Calculated properties

ScInGa2O6 (R3) (superlattice period 1 + 1) was studied in SevenNet-l3i5 (machine-learned potential), where its V/N equals 11.3 Å³ per atom. Cs4PdPtC4 (P-3m1) (superlattice period 1 + 1) was studied in PBE, where its V/N equals 30.3 Å³ per atom. In the lab, FeSO4 (Pnma) shows a volume of 11.81 Å³/atom (293 K, diffraction). α-FeSO4 (Cmcm) was studied in MACE-MPA-0 (machine-learned potential), where its V/N equals 12.3 Å³ per atom. Zn2Cd2S2TeSe (Fmm2) (superlattice period 1 + 1) was studied in PBE, where its V/N equals 26.4 Å³ per atom. InGaAl2P4 (R3m) (2 + 2 superlattice) was studied in GFN1-xTB (tight binding), where its V/N equals 22.7 Å³ per atom. Within PET-MAD-S 1.6 (machine-learned potential), ordered LiBr0.5Cl0.5 (R-3m) (superlattice period 4 + 4) is found to have a V/N of 18.6 Å³ per atom. HfZrV2Re2 (Imm2) (superlattice period 1 + 1) was studied in BLYP, where its V/N equals 17.4 Å³ per atom. Within SevenNet-0 (machine-learned potential), ThGeTe (I4/mmm) is found to have a V/N of 27.5 Å³ per atom. In experiments on AgAlTe2 (I-42d), the volume is 29.31 Å³/atom (diffraction). AgAlTe2 (P3m1) was studied in PET-MAD-S 1.6 (machine-learned potential), where its V/N equals 31.3 Å³ per atom. Within r2SCAN, PbHfN2 (Ima2) is found to have a V/N of 18.0 Å³ per atom. As measured, NiSi2 (Fm-3m) has a volume of 13.17 Å³/atom (diffraction). fluorite-type NiSi2 was studied in PBE, where its V/N equals 13.5 Å³ per atom. Within PET-OMAD-S (machine-learned potential), BaAl2Ga2 (I4/mmm) (superlattice period 1 + 1) is found to have a V/N of 22.4 Å³ per atom. Within Stillinger-Weber (force field), CdHgZnSe3 (P3m1) is found to have a V/N of 26.0 Å³ per atom. Within PBE, YHfC4 (Pmmm) is found to have a V/N of 10.3 Å³ per atom. PdPt (P4/mmm) (superlattice period 3 + 3) was studied in PET-OMat-S (machine-learned potential), where its V/N equals 15.4 Å³ per atom. Within PBE, NiPd (P-3m1) (superlattice period 2 + 2) is found to have a V/N of 13.4 Å³ per atom. LiSbS2 (P4/mmm) was studied in PBE, where its V/N equals 20.2 Å³ per atom. In2Al2SbAsP2 (Pmm2) (superlattice period 1 + 1) was studied in LDA, where its V/N equals 24.9 Å³ per atom. In2MgZnSi2N6 (P1) (2 + 2 superlattice) was studied in PET-OMat-S+D3(BJ) (machine-learned potential), where its V/N equals 12.0 Å³ per atom. Within PBE, Co4Mn2TiSb (P4/nmm) (superlattice period 2 + 2) is found to have a V/N of 13.0 Å³ per atom. Within PBE, Ni2SeS (P-3m1) (4 + 4 superlattice) is found to have a V/N of 14.5 Å³ per atom. Within SCAN, ordered CaTe0.5Se0.5 (P4/mmm) (superlattice period 1 + 1) is found to have a V/N of 29.5 Å³ per atom. PtNi2Cu (P3m1) was studied in PBEsol, where its V/N equals 12.1 Å³ per atom. Within PBEsol, TaSbNb2C2S2 (Pmm2) (superlattice period 1 + 1) is found to have a V/N of 14.8 Å³ per atom.